Calculated properties

HSE06+D3 gives hexagonal CsAs4O6Cl (#191) a formation energy of -1.40 eV per atom.

r2SCAN predicts that orthorhombic ZnIr2Zr2 (#71) has a formation energy of -0.79 eV per atom.

r2SCAN predicts that HgTiN2 (P63/mmc) has a formation energy of -0.58 eV per atom.

In the lab, BiI3 (R-3) shows a formation enthalpy of -151 kJ/mol (298 K). HSE06+D3 gives trigonal BiI3 (#162) a formation energy of -0.47 eV per atom.

PBE predicts that monoclinic Cu3Sb4S8 (#6) has a formation energy of -0.21 eV per atom.

HSE06+D3 gives CuAu-ordered AlCuSe2 a formation energy of -0.74 eV per atom.

r2SCAN gives K4ZnO3 (Aea2) a formation energy of -1.33 eV per atom.

In the lab, AlLi3H6 (R-3) shows a formation enthalpy of -0.3223 eV/atom (most negative of the experimental literature values in a review). r2SCAN gives rhombohedral AlLi3H6 (#148) a formation energy of -0.34 eV per atom.

r2SCAN+rVV10 predicts that Ca3Sn4Se7 (I4/mmm) has a formation energy of -1.24 eV per atom.

r2SCAN gives cubic Al4TbCa (#216) a formation energy of -0.46 eV per atom.

optB86b-vdW predicts that lucabindiite (KAs4O6Cl) has a formation energy of -1.45 eV per atom.

r2SCAN predicts that BaCaSiS4 (Pnma) has a formation energy of -1.81 eV per atom.